MS-PBEl run on Ca4Sn2N, (001) slab, around 7 Å in thickness, indices relative to the ordered structure's axes, outermost Ca exchanged for Cd finished: DOS within ~0.2 eV of EF = 0.342 states/eV per atom
TASK run on La2YScO6(010) slab [P2_1/c, No. 14], film thickness 5.9 Å finished: valence band maximum below the vacuum level = 5.18 eV
PBEsol run on Tl2ZrBr6 [C2/m], Cd substituting for Tl, 1 in 8 finished: total spin moment ms of the cell = 1 Bohr magnetons, largest single-site spin moment (m_max) = 0.216 Bohr magnetons
r2SCAN run on Cs2NaMnH6 [P-3m1, No. 164] (remark: doubtful) finished: mh* (harmonic average over directions) = 7.516 m0
SevenNet-l3i5 (machine-learned potential) run on Cs3Rb2CuSb2 [R-3m, No. 166], neutral cesium vacancy (next to 2 Cs, 6 Rb and 6 Sb), 32-atom supercell, referenced to the pure elements finished: ΔEf = -0.07 eV
PET-OMAD-S (machine-learned potential) run on Cd4Hg2S3Te3 [Cm, No. 8] finished: arithmetic mean of the Voigt and Reuss shear moduli = 11.72 GPa, VRH-averaged elastic modulus E = 32.48 GPa, polycrystalline Poisson's ratio ν (Hill average) = 0.385, longitudinal acoustic velocity (polycrystalline average) = 3.161 km/s, transverse wave speed cT in a polycrystalline solid = 1.367 km/s, elastic Debye temperature θD = 149.1 K
LDA run on Cu3AsS4 [P-43m, No. 215], nitrogen replacing sulfur, 1/16 substitution finished: DOS within ~0.4 eV of EF = 0.428 states/eV per atom
r2SCAN+rVV10 run on TiPtS2Se2 [Pm, No. 6], neutral lithium in an interstitial position, 24 atoms/cell finished: maximum displacement of a host atom from its unrelaxed position = 0.068 angstrom
HSE03 run on Mn2GaGe(110) slab [I4mm, No. 107], film thickness 3.8 Å finished: DOS within ~0.2 eV of EF = 0.414 states/eV per atom, spin polarisation in the vicinity of the Fermi level = -5.73 %, largest single-site spin moment (m_max) = 4.264 Bohr magnetons
GLLB-SC run on rock-salt SrTe [Fm-3m, No. 225] finished: theoretical VBM–CBM gap = 3.33 eV; vs lab value: smallest direct gap 3.6 eV (optical spectroscopy)
PBEsol run on FeCoPt [I4mm, No. 107] finished: unit-cell parameter a = 2.679 angstrom, unit cell dimension c = 10.40 angstrom, ρ = 13.78 g/cc, mean nearest-neighbour distance = 2.496 angstrom, shortest interatomic distance = 2.427 angstrom
PET-OMat-S (machine-learned potential) run on SnGe2Se2Te [P3m1, No. 156], bismuth replacing germanium (site 2 of 4), 1/12 substitution finished: substitution energy = 0.13 eV